Calculated properties

AgTiSnS₄ (Imma), uniaxial strain ε = -1% along [001] by r2SCAN meta-GGA → electronic density of states near the Fermi level (within about 0.4 eV) 0.308 states/eV per atom, elastic strain energy 0.360 meV atom⁻¹, uniaxial stress σ (positive in tension) -0.524 GPa
TiZr2C2 (Immm), +3% biaxial strain in the (001) plane, other dimensions held by MS1 → electronic density of states near the Fermi level (within about 0.2 eV) 0.517 states/eV per atom
Al₂TiO₅ (aluminium titanate) (Pnnm), 10 GPa by r2SCAN meta-GGA (remark: doubtful) → mh* (harmonic average over directions) 3.326 mₑ
Pt5AgSi (P4/mmm) by r²SCAN+SOC → formation enthalpy -0.28 eV per atom
BiSbTe₃ (C2/m) by HSE06+D3 → V/N 33.7 Å³/atom
VRhTe (F-43m) by HSE06 hybrid DFT → maximum local spin moment 2.172 μ_B
LuHBrI (P3m1) by SevenNet-0+D3(BJ) (machine-learned potential) → formation enthalpy -1.57 eV per atom
AlGaO₃ (C2/c), (001) plane strained biaxially by +1.6% by HSE06+BSE → BSE refractive index at 589 nm 1.904
In₃BP₄ (Amm2) by HSE06 hybrid DFT → calculated smallest direct gap 0.713 eV
MgGa₂SSe₃ (P1) by PET-OMat-S+D3(BJ) (machine-learned potential) → B0 39 GPa
Ni₃CuO (Pm-3m) by WC → lowest q = 0 optical phonon frequency ν_opt (minus sign if imaginary) 138.2 cm-1
Ge₂Si₂C (Imm2), (100) plane strained biaxially by -2.4% by r2SCAN meta-GGA → electronic density of states near the Fermi level (within about 0.2 eV) 0.051 states/eV per atom, elastic strain energy 14.31 meV atom⁻¹, ⟨σ∥⟩ (tension positive) -5.817 GPa
Zn₄SSePo₂ (I-42m) by HSE06 hybrid DFT → V/N 26.4 Å³/atom
In3GaAs3P (P4/mmm), +1.2% biaxial strain in the (001) plane by PBEsol+D3(BJ) → electronic density of states near the Fermi level (within about 0.2 eV) 0.571 states/eV per atom
LiCuBi₂O₂S₂ (P-4m2) by rev-vdW-DF2 → elastic modulus C33 100.6 GPa, elastic modulus C44 35.95 GPa, median optical transition energy 4.183 eV, VRH Poisson's ratio 0.294, longitudinal sound velocity vl (polycrystalline) 4.232 km s⁻¹, polycrystalline transverse sound velocity 2.286 km s⁻¹
CaO6I2 (C2/c) by HSE06 hybrid DFT → calculated band gap 4.72 eV
InGaAl4Bi4P2 (Cm) by DFT (PBEsol) → V/N 28.4 Å³/atom
Cu2HgSiS2TeSe (P1), -3% biaxial strain in the (001) plane by r2SCAN meta-GGA → electron effective mass 0.13 mₑ
HfZrMo₄O₁₆ (C2), (001) plane strained biaxially by +0.5% by GW (G0W0@r²SCAN) → strong-absorption onset (α = 10 μm⁻¹) 4.970 eV, reflectivity at 589 nm 14.13 %, real refractive index (589 nm) 2.205, extinction coefficient k at 589 nm 0.000, real refractive index (193 nm) 2.705, extinction coefficient k at 193 nm 1.476
MnCo₃Pd (Imm2), (010) plane strained biaxially by -3.6% by v2-sregTM → electronic density of states near the Fermi level (within about 0.2 eV) 1.220 states/eV per atom, near-EF spin polarization -21.37 %, maximum local spin moment 1.700 μ_B
K₂LiP (Cmcm) by r2SCAN meta-GGA (remark: without LO-TO splitting) → highest optical phonon frequency at Γ 534 cm-1
Cs₂RuI₆ (Fm-3m), lattice fixed to that of Rb₂RuI₆ by SCAN+rVV10 → maximum local spin moment 1.415 μ_B
Chevrel-phase Mo₃S₄ by MACE-MPA-0 (machine-learned potential) → V/N 19.5 Å³/atom [experiment: volume 18.99 Å³/atom (diffraction)]
orthorhombic dimolybdenum carbide, (100) plane strained biaxially by +1.5% by LAK → calculated band gap 0.00 eV [experiment: unstrained Mo2C (alpha-Mo2C, orthorhombic, Pbcn): band gap 0 eV (a metal, no gap)]